At the DFT-LDA level, AuAsSe (P21/m) (under 6 GPa) shows a volume of 18.9 Å³ per atom.

When K2Ti4O9 (C2/m) is measured, the band gap is 3.54 eV (optical absorption edge). According to HSE, K2Ti4O9 (C2/m) has a theoretical smallest direct gap of 4.975 eV.

According to PET-OMAD-S (machine-learned potential), Ga6Al2P5Sb3 (R3m) (-0.8% biaxial strain in the (11-20) plane) has a volume of 22.9 Å³ per atom.

At the r2SCAN-L level, Cu2CdGeS4 (Pmn21) (under 12 GPa) shows a median energy of the optical transitions of 5.455 eV.

According to HSE, Al2SSe2 (I41md) (under 2 GPa) has a theoretical band gap of 3.44 eV.

According to WC, RbIrS2 (P-3m1) has a mean electron effective mass of 0.42 electron masses.

At the GGA-PBEsol level, Pt8Li (I4/mmm) (lattice fixed to that of Pt8Cu) shows an elastic constant C33 of 336.8 GPa, an elastic constant C44 of 121.3 GPa, a Poisson's ratio (Hill average) of 0.324, a longitudinal speed of sound in a polycrystal of 4.372 km/s, a transverse speed of sound in a polycrystal of 2.231 km/s and an elastic Debye temperature of 304.1 K.

At the r²SCAN level, Cs2PdF3I (Amm2) shows a volume of 26.6 Å³ per atom.

At the GGA-PBEsol level, Hg6S4SeTe (P3m1) shows a volume of 27.5 Å³ per atom.

At the GGA-PBEsol level, Cu3Bi (Pmmn) shows a volume of 15.7 Å³ per atom.

According to rev-vdW-DF2, In3GaN3Sb (P3m1) (+1.5% strain applied along the [0001] axis) has a density of states within about 0.2 eV of the Fermi level of 0.223 states/eV per atom, an energy relative to the unstrained cell of 0.530 meV/atom and a uniaxial stress, positive in tension of 0.736 GPa.

In the lab, C18H8N4O2 (P21/c) at ambient pressure shows a volume of 10.16 Å³/atom (296 K, diffraction). At the MACE-MPA-0+D3(BJ) (machine-learned potential) level, C18H8N4O2 (P21/c) (under 4 GPa) shows a volume of 8.6 Å³ per atom.

At the rVV10 level, Ti2NbMoSe8 (Cm) (+1% biaxial strain in the (100) plane) shows a density of states within about 0.4 eV of the Fermi level of 0.613 states/eV per atom, a spin polarisation near the Fermi level of 10.37 %, a largest spin moment on one atom of 0.437 μB, an energy relative to the unstrained cell of 2.032 meV/atom and a mean in-plane stress, positive in tension of 1.462 GPa.

According to r2SCAN+D3(BJ), InGeP (R3m) (remark: doubtful: it includes the strain energy of another functional's geometry) has a formation energy of 0.08 eV per atom.

At the r²SCAN level, Sc2MnAuC (P4/mmm) (remark: not the ground state; doubtful) shows an elastic Debye temperature of 428.0 K.

At the r²SCAN level, Zr5Tl (Cmmm) (+0.8% (010) biaxial strain) shows a longest distance from Zr to its first shell of neighbours of 3.218 Å and a strain normal to the (010) plane of -1.064 %.